First-principles data

When In$_4$Te$_5$O in Cm, no. 8 is calculated with PBE+D3(BJ), the electron effective mass m* is 0.15 m_0.

We ran PW91 on Mg$_2$Cd$_2$Te$_3$Se in C2, no. 5 (-1.5% equibiaxial strain in (001)) and found that its electron effective mass m* is 0.14 m_0.

When w-aluminum nitride (+1.6% equibiaxial strain in (10$\bar{1}$0)) is calculated with PBE+D3(BJ), the mean atomic volume is 11 Å^3/atom. In experiments on unstrained AlN (P63mc), the volume is 10.43 Å³/atom (diffraction).

We ran DFT-LDA on lutetium niobate (LuNbO$_4$) in P$\bar{4}$m2, no. 115 (remark: doubtful) and found that its electron effective mass m* is 0.58 m_0.

When an isolated sheet of InSbSe$_3$ (using the BiSbSe$_3$ cell parameters) is calculated with optB86b-vdW (remark: doubtful), the reciprocal of the direction-averaged inverse hole effective mass is 0.415 m_0.

When lithium carbonate (Li$_2$CO$_3$) in C2/m, no. 12 is calculated with DFT (PBE) (remark: doubtful), the reciprocal of the direction-averaged inverse hole effective mass is 2.382 m_0.

When Hf2ZrSnO8 in P-4m2 is calculated with DFT (PBEsol), the E$_{form}$ is -3.1 eV per atom.

When Bi$_2$Te$_2$Se in R3m, no. 160 (+1.6% uniaxial strain parallel to [1$\bar{1}$00]) is calculated with GFN1-xTB (tight binding), the mean atomic volume is 29 Å^3/atom.

When CuAlCr4S8 in F-43m is calculated with DFT (PBEsol), the mean atomic volume is 17 Å^3/atom.

When LiCuIn$_2$Se$_4$ in I$\bar{4}$, no. 82 (-0.5% equibiaxial strain in (001)) is calculated with DFT (PBEsol), the out-of-plane strain ε$_⊥$ for the (001) orientation is 0.636 %.

We ran PET-MAD-S 1.6 (machine-learned potential) on Ru$_2$B$_3$ in P6$_3$/mmc, no. 194 (+2% equibiaxial strain in (10$\bar{1}$0)) and found that its mean atomic volume is 10 Å^3/atom. In experiments on unstrained Ru2B3 (P63/mmc), the volume is 9.36 Å³/atom (diffraction).

We ran DFT (PBE) on Ta$_2$Nb$_3$N$_5$ in Cm, no. 8 (-1% equibiaxial strain in (001)) and found that its computed bandgap is 0.0 eV.

We ran DFT (r2SCAN) on TaSiCSn in Pmm2, no. 25 (P = 2.5 GPa) and found that its average DOS within approximately ±0.2 eV of the Fermi level is 0.517 states/eV per atom and its mean Fermi velocity ⟨v$_F$⟩ is 3.929 10⁵ m/s.

We ran DFT (PBEsol) on InGaAl₂O₆ in R3 (at 4 GPa) and found that its mean atomic volume is 10 Å^3/atom.

When Ga₄TeSeS₂ in Fmm2 (-0.5% uniaxial strain along [001]) is calculated with DFT (r2SCAN), the computed minimum vertical band gap is 0.245 eV.

We ran DFT (PBEsol) on TiReB in Fmmm, no. 69 and found that its computed bandgap is 0.0 eV.

When Heusler LiPd$_2$Ga is calculated with PET-MAD-S 1.6 (machine-learned potential), the lowest zone-center optical phonon frequency (negative if imaginary) is 141.5 cm-1.

When TaVO$_4$ in Cmmm, no. 65 is calculated with DFT (PBE), the mean atomic volume is 11 Å^3/atom.

When HfZr$_2$N$_3$ in C2/m, no. 12 is calculated with DFT (r2SCAN), the E$_{form}$ is -2.0 eV per atom.

We ran DFT (PBE) on Nb$_7$MoN$_8$ in Pmm2, no. 25 (-0.8% equibiaxial strain in (010)) and found that its computed bandgap is 0.0 eV.

When CdHgZn2S4 in Cm is calculated with AM05, the computed bandgap is 1.0 eV.

We ran DFT (PBE) on an isolated sheet of bismuth trisulfide (Bi$_2$S$_3$) and found that its mean nearest-neighbour (NN) spacing is 2.797 Å, its height difference Δz between the highest and lowest atoms is 6.639 Å, its lattice parameter a is 4.050 Å and its average distance from the S site to its first coordination shell is 2.873 Å.

We ran DFT (PBEsol) on Mn$_2$Ni$_4$CdGa in R$\bar{3}$m, no. 166 and found that its net spin moment is 1.0 Bohr magnetons per atom.

We ran DFT (PBE) on TaHf$_2$NbSi$_4$ in Pmmm, no. 47 and found that its mean atomic volume is 17 Å^3/atom.

We ran DFT (PBE) on Rh$_2$Ni$_3$Al$_{10}$ in P4/mmm, no. 123 and found that its average DOS within approximately ±0.4 eV of the Fermi level is 0.424 states/eV per atom.

When Cu$_2$InAlO$_4$ in P$\bar{3}$m1, no. 164 is calculated with SevenNet-l3i5 (machine-learned potential), the E$_{form}$ is -1.5 eV per atom.

We ran DFT (r2SCAN) on ReMoO6 in P4/nmm (-3% biaxial strain in the (001) plane) and found that its out-of-plane strain ε$_⊥$ for the (001) orientation is 5.184 %.

When Ta$_2$MoC$_3$ in P$\bar{3}$m1, no. 164 is calculated with PET-OMat-S (machine-learned potential), the lowest zone-center optical phonon frequency (negative if imaginary) is 84.06 cm-1.

We ran DFT-LDA on BaPbZr2O6 in Pmm2 (+3% biaxial strain in the (001) plane) and found that its distance from oxygen to the furthest atom in its first coordination sphere is 2.146 Å and its out-of-plane strain ε$_⊥$ for the (001) orientation is -1.824 %.

When ScZrTaV in Pmm2 is calculated with DFT (PBEsol), the bulk modulus is 117 GPa.

When Y$_2$CuO$_4$ in I4/mmm, no. 139 (using the Pr$_2$CuO$_4$ cell parameters) is calculated with WC (remark: doubtful), the average DOS within approximately ±0.2 eV of the Fermi level is 0.104 states/eV per atom.

We ran GW (G0W0@PBE) on MoSeTe in R3m and found that its computed bandgap is 0.8 eV.